Simulation summary

c-boron nitride
functional: vdW-DF3-opt2
formation energy: -1.4 eV per atom
lab value: formation enthalpy -266.9 kJ/mol (powder, 298.15 K, fluorine bomb calorimetry)

orthorhombic perovskite sodium manganese trifluoride
functional: SCAN
formation energy: -2.9 eV per atom

Pb2V2O5(SeO3)2 [P-1, no. 2]
functional: r2SCAN meta-GGA
formation energy: -1.7 eV per atom

Cs3As (cesium arsenide) [P63cm, no. 185]
functional: HSE06 hybrid DFT
formation energy: -0.3 eV per atom

MAX-phase Ti2GeC
functional: MS2
formation energy: -0.9 eV per atom

lacunar spinel GaV4S8 [F-43m, no. 216]
functional: SCAN
formation energy: -1.1 eV per atom

cubic Laves phase YIr2
functional: revPBE
formation energy: -0.8 eV per atom
lab value: formation enthalpy -178.2 kJ/mol (powder, direct synthesis calorimetry at 1473 K)

fluorite-type titanium hydride
functional: PET-OMATPES (a learned potential that was trained on r2SCAN), at its own relaxed structure and not DFT's
formation energy: -0.5 eV per atom
lab value: formation enthalpy -144.4 kJ/mol (powder, experimental value quoted from a compilation)